r2SCAN, at 300 K with vibrations predicts that Pd4Al3Ge (R3) has a phonon-corrected volume V at 300 K from the r2SCAN meta-GGA of 14.76 Å³ per atom.

r2SCAN, at 300 K with vibrations predicts that HgPt3O6 (Cmmm) has a phonon-corrected volume V at 300 K from the r2SCAN meta-GGA of 12.04 Å³ per atom.

r2SCAN, at 300 K with vibrations gives GdNi3Al9 (R32) a phonon-corrected volume V at 300 K from the r2SCAN meta-GGA of 16.15 Å³ per atom. Measurements on it find a volume of 16.26 Å³/atom (diffraction).

r2SCAN, at 300 K with vibrations gives CrB-type YGe a phonon-corrected volume V at 300 K from the r2SCAN meta-GGA of 23.00 Å³ per atom.

r2SCAN, at 300 K with vibrations gives MgMoN2 (P6_3/mmc) a phonon-corrected volume V at 300 K from the r2SCAN meta-GGA of 9.74 Å³ per atom. In the lab, it shows a volume of 9.68 Å³/atom (298 K, diffraction).

r2SCAN, at 300 K with vibrations gives calcium ferrite-type CaAl2O4 a phonon-corrected volume V at 300 K from the r2SCAN meta-GGA of 9.53 Å³ per atom. As measured, CaAl2O4 (P21/c) has a volume of 12.73 Å³/atom (diffraction).

r2SCAN, at 300 K with vibrations predicts that NdCoSi3 (I4mm) has a phonon-corrected volume V at 300 K from the r2SCAN meta-GGA of 16.42 Å³ per atom.

r2SCAN, at 300 K with vibrations predicts that delafossite YCuO2 (R-3m) has a phonon-corrected volume V at 300 K from the r2SCAN meta-GGA of 15.40 Å³ per atom.

r2SCAN, at 300 K with vibrations predicts that alpha-B6O has a phonon-corrected volume V at 300 K from the r2SCAN meta-GGA of 7.41 Å³ per atom. Experimentally, it has a volume of 7.34 Å³/atom (diffraction).

r2SCAN, at 300 K with vibrations predicts that CaF2-type NiSi2 has a phonon-corrected volume V at 300 K from the r2SCAN meta-GGA of 13.17 Å³ per atom. In experiments on it, the volume is 13.17 Å³/atom (diffraction).

r2SCAN, at 300 K with vibrations predicts that La3Te4 (I-43d) has a phonon-corrected volume V at 300 K from the r2SCAN meta-GGA of 33.28 Å³ per atom. In the lab, La3Te4 (I-43d) shows a volume of 31.88 Å³/atom (diffraction).

r2SCAN, at 300 K with vibrations predicts that cubic perovskite SrFeO3 (Pm-3m) has a phonon-corrected volume V at 300 K from the r2SCAN meta-GGA of 11.43 Å³ per atom.

r2SCAN+rVV10, at 300 K with vibrations predicts that orthorhombic MgGeN2 (Pna21) has a phonon-corrected volume V at 300 K from the r2SCAN meta-GGA of 11.78 Å³ per atom.